{"formula": "monoclinic Sn2GePb5", "sg": "Pm, No. 6", "xc": "PET-MAD-S 1.6 (machine-learned potential)", "cell volume per atom [Å^3/atom]": 37.5}
{"formula": "trigonal CsGaAsH", "sg": "P3m1, No. 156", "xc": "hybrid DFT (HSE06)", "cell volume per atom [Å^3/atom]": 24.8}
{"formula": "tetragonal Ca3LaFe4C4", "sg": "I4mm, No. 107", "xc": "DFT-PBEsol", "cell volume per atom [Å^3/atom]": 15.9}
{"formula": "cubic NiCuTe", "sg": "F-43m, No. 216", "case": "under 15 GPa pressure", "xc": "DFT (LDA)", "cell volume per atom [Å^3/atom]": 14.4}
{"formula": "B19 MoRh", "xc": "DFT (LDA)", "cell volume per atom [Å^3/atom]": 14.0}
{"formula": "ZrTi2Ag3Zn3In3", "sg": "Cmm2", "xc": "MACE-MPA-0 (machine-learned potential)", "cell volume per atom [Å^3/atom]": 18.2}
{"formula": "hexagonal CsLaO2", "sg": "P63/mmc, No. 194", "xc": "hybrid DFT (HSE06)", "cell volume per atom [Å^3/atom]": 21.1}
{"formula": "monoclinic Pt3TeS5", "sg": "Cm, No. 8", "xc": "DFT (LDA)", "cell volume per atom [Å^3/atom]": 18.5}
{"formula": "monoclinic VRh", "sg": "P2/m, No. 10", "xc": "hybrid DFT (HSE06)", "cell volume per atom [Å^3/atom]": 13.2, "measured": "VRh (P4/mmm): volume 13.58 Å³/atom (diffraction)"}
{"formula": "D019 YMg3", "xc": "DFT-PBEsol", "cell volume per atom [Å^3/atom]": 24.4}
{"formula": "hexagonal MoSiB4", "sg": "P6/mmm, No. 191", "xc": "DFT-PBEsol", "cell volume per atom [Å^3/atom]": 8.8}
{"formula": "Rh3Zn", "sg": "P63/mmc", "xc": "hybrid DFT (HSE06)", "cell volume per atom [Å^3/atom]": 13.6}
{"formula": "tetragonal BaPdAlSi2", "sg": "I-4m2, No. 119", "xc": "SevenNet-0 (machine-learned potential)", "cell volume per atom [Å^3/atom]": 20.6}
{"formula": "monoclinic Mg2ZnC3N6", "sg": "C2/m, No. 12", "case": "under 16 GPa pressure", "xc": "PET-MAD-S 1.6 (machine-learned potential)", "cell volume per atom [Å^3/atom]": 9.3}
{"formula": "trigonal BaLu2O3", "sg": "P-3m1, No. 164", "xc": "hybrid DFT (HSE06)", "cell volume per atom [Å^3/atom]": 15.7}
{"formula": "Cu3SbS4", "sg": "P-43m", "xc": "PET-OMAD-S (machine-learned potential)", "cell volume per atom [Å^3/atom]": 19.0, "measured": "Cu3SbS4 (I-42m): volume 19.55 Å³/atom (diffraction)"}
{"formula": "hcp cadmium", "case": "under 3 GPa pressure", "xc": "DFT-PBEsol", "cell volume per atom [Å^3/atom]": 20.1, "measured": "Cd (P63/mmc) at ambient pressure: volume 21.59 Å³/atom (diffraction)"}
{"formula": "tetragonal Co2Pt2NiAl", "sg": "P4mm, No. 99", "xc": "MACE-MPA-0 (machine-learned potential)", "cell volume per atom [Å^3/atom]": 13.0}
{"formula": "orthorhombic NbW2VC4", "sg": "Cmm2, No. 35", "xc": "DFT (r2SCAN)", "cell volume per atom [Å^3/atom]": 10.4}
{"formula": "cubic MgZrIrTl", "sg": "F-43m, No. 216", "xc": "DFT-PBEsol", "cell volume per atom [Å^3/atom]": 18.0}
{"formula": "rhombohedral LaPt2Al", "sg": "R-3m, No. 166", "xc": "HSE12s", "cell volume per atom [Å^3/atom]": 20.8}
{"formula": "ZrSe2", "sg": "R-3m", "case": "at 3 GPa", "xc": "rev-vdW-DF2", "cell volume per atom [Å^3/atom]": 24.0}
{"formula": "monoclinic ordered HgSe0.75Te0.25", "sg": "Cm, No. 8", "xc": "MACE-MPA-0 (machine-learned potential)", "cell volume per atom [Å^3/atom]": 32.6}
{"formula": "Cu2Pt3", "sg": "P-3m1", "xc": "EAM (force field)", "cell volume per atom [Å^3/atom]": 13.9}
{"formula": "monoclinic Na5InO4", "sg": "P2/m, No. 10", "xc": "r²SCAN+rVV10", "cell volume per atom [Å^3/atom]": 12.7}
{"formula": "cubic Mg4Pt3AuSb4", "sg": "P-43m, No. 215", "xc": "PET-OMAD-S (machine-learned potential)", "cell volume per atom [Å^3/atom]": 21.0}
{"formula": "monoclinic WInO4", "sg": "P21/c, No. 14", "case": "-2.4% strain applied along the [100] axis", "xc": "hybrid DFT (HSE06)", "cell volume per atom [Å^3/atom]": 11.9}
{"formula": "triclinic ordered In1.25Ga0.25Al0.5O3", "sg": "P1, No. 1", "case": "(100) biaxial strain, ε = +2%", "xc": "DFT (r2SCAN)", "cell volume per atom [Å^3/atom]": 11.7}
{"formula": "hexagonal Ir2B3", "sg": "P63/mmc, No. 194", "xc": "DFT (LDA)", "cell volume per atom [Å^3/atom]": 9.8}
{"formula": "orthorhombic Sc4Nb3Se", "sg": "Cmmm, No. 65", "xc": "HISS", "cell volume per atom [Å^3/atom]": 21.1}
{"formula": "Hf2SSe3", "sg": "C2/m", "xc": "r²SCAN+D3(BJ)", "cell volume per atom [Å^3/atom]": 24.6}
{"formula": "beta1-trinickel silicide", "xc": "r²SCAN-L", "cell volume per atom [Å^3/atom]": 10.6}